Computed values

Compound	Space group	observed	Theory	Remark	Static εr
wolframite-type magnesium tungstate	-	static permittivity 18 (298 K, eps22 component, 5-500 kHz)	PBE	-	15
strontium nitrate (Sr(NO₃)₂)	#205	static permittivity 5.17 (Sr(NO3)2 structure, polycrystal, 298 K)	r2SCAN	-	6
zinc-blende ZnS	-	static permittivity 7.9 (sphalerite, above 1 MHz)	HSEsol	-	8
zinc selenide (ZnSe)	-	static permittivity 8.7	HSEsol	-	9
cubic scandium fluoride	-	-	r2SCAN	-	7
indium phosphide (InP)	-	static permittivity 12.56 (300 K)	RPBE	-	15
barium erbium zinc oxide BaEr₂ZnO₅	#62	static permittivity 16.3 (ceramic, at 9.9 GHz)	r2SCAN	-	18
B1 lithium hydride	-	static permittivity 12.9 (table mostly at 300 K)	BLYP	-	18
rock-salt magnesium sulfide	#225	static permittivity 11 (rock salt)	r²SCAN+rVV10	-	14
CaWO4	I41/a	static permittivity 10 (ceramic, microwave frequency)	r²SCAN0	-	10
cubic SrF2	Fm-3m	static permittivity 6.5 (fluorite, 298 K)	HSE06	-	7
chalcopyrite zinc silicon phosphide	-	static permittivity 11.52 (average over crystal directions)	HSE06	-	11
rock-salt potassium bromide	#225	static permittivity 4.9	r²SCAN+D4	-	5
monoclinic bismuth manganite	#15	static permittivity 30 (monoclinic perovskite, ceramic, dielectric spectroscopy with THz and IR spectra)	PBE+U	-	42
calciotantite (Ta₄CaO₁₁)	-	static permittivity 30 (in the basal plane, LCR meter)	HSE06	-	37
double perovskite strontium aluminum niobate	-	static permittivity 19 (ceramic, at 8.3 GHz, sintered in oxygen)	HSE06+D3	-	24
Ga₂BaSi₂O₈	#15	Ga2BaSi2O8 (phase not stated): static permittivity 7.6 (ceramic, microwave frequency)	r²SCAN0	-	8
LiCuVO4	Imma	static permittivity 7.4 (single crystal, along a, 2 K, linear background of quasi-static polarisation loops)	PBE	-	18
malayaite (SnCaSiO₅)	-	static permittivity 11.4 (polycrystal, microwave dielectric measurement)	r²SCAN+D3	-	19
fergusonite LaNbO4	C2/c	static permittivity 20 (ceramic, at microwave frequency)	PBE+D3	-	25
CdCl2-type cobalt chloride	-	-	HSE06	-	5
zincospiroffite (Zn₂Te₃O₈)	-	static permittivity 16.2 (monoclinic, ceramic, microwave)	B3LYP	it relaxed far from the starting structure	12
2H-molybdenum diselenide	-	static permittivity 17.8 (2H, in the basal plane, infrared reflectivity)	HSE06	-	11
zinc aluminate spinel	#227	static permittivity 8.5 (ceramic, at 12.3 GHz)	r2SCAN	-	9
lead fluoride (PbF₂)	#225	static permittivity 29.3 (cubic)	RPBE	-	60
Na2MoO4	Fd-3m	static permittivity 4.1 (α, ceramic, at 13.394 GHz, sintered at 660 °C)	r²SCAN+rVV10	-	6
magnesite (magnesium carbonate)	#167	static permittivity 8.1 (291 K, at 0.2 MHz)	r²SCANh	-	6
tetragonal potassium azide	-	static permittivity 6.9	r²SCANh	-	5
gamma-CuI	F-43m	static permittivity 6.5 (experimental value quoted from Hanson et al.)	r²SCAN+D4	-	7
hexagonal cadmium selenide	-	static permittivity 10.6 (wurtzite, 300 K)	HSE06	-	9
GdAlO3 perovskite	Pnma	static permittivity 19.5	PBE+D3	-	20
cubic diamond (carbon)	-	static permittivity 5.5 (diamond)	LDA	-	6